When Hg2AsI2 (space group P-1) is calculated with HSE06+D3(BJ), the transverse elastic wave velocity in the polycrystal is 1.130 km s⁻¹ and the Debye temperature (elastic) is 118.1 K.
We ran HSE06+D3(BJ) on ordered In2S0.5Se1.5Te (space group R3m) (constrained to the Sb4SSe3Te2 lattice) and found that its calculated VBM–CBM gap is 0.0 eV.
When intermetallic MnIn2 (space group P4/mmm) is calculated with HSE03, the atomic volume is 24 Å³/atom.
When the tin telluride SnTe2 (space group P2_1/c) is calculated with HSEsol+SOC, the calculated Eg (direct) is 0.864 eV.
We ran HSE06 on ordered Ga0.75Al0.25N (space group P3m1) (biaxial ε∥ = +2.4%, (0001) plane) and found that its calculated Eg (direct) is 3.358 eV. Measurements on Ga0.75Al0.25N (alloy, P63mc) find a band gap of 3.95 eV (film, 106 nm, 300 K, spectroscopic ellipsometry).
We ran OFR2 on Sn2HfS3Se3 (space group R3) (remark: doubtful) and found that its directionally averaged hole effective mass (harmonic mean) is 0.485 mₑ.
We ran r2SCAN on HfTaAsP (space group P63mc) and found that its formation energy is -1.0 eV per atom.
We ran r2SCAN on intermetallic Ti3Au2Ga (space group P4/mmm) and found that its formation energy is -0.4 eV per atom.
When the tantalum vanadium carbide Ta2VC (space group P6_3/mmc) is calculated with PET-OMat-S (machine-learned potential), the lowest optical-branch frequency at the BZ center (negative for an imaginary mode) is 23.40 cm^-1.
When intermetallic Zn4Cu (space group I4/mmm) (constrained to the Pt4Cu lattice) is calculated with MACE-MPA-0 (machine-learned potential) (remark: without LO-TO splitting), the highest-frequency Γ mode without LO–TO splitting is 146 cm^-1.
When ordered MgBr0.5I1.5 (space group Pm) (-3% strain applied along the [010] axis) is calculated with DD-r2SCANH, the calculated VBM–CBM gap is 5.5 eV.
We ran HSE06 on Pb4Cd2Se5Te (space group P-3m1) (+1.5% biaxial strain in the (0001) plane, other dimensions held) and found that its calculated Eg (direct) is 0.926 eV, its energy relative to the unstrained structure is 4.603 meV per atom and its average in-plane normal stress (+ tensile, − compressive) is 1.704 GPa.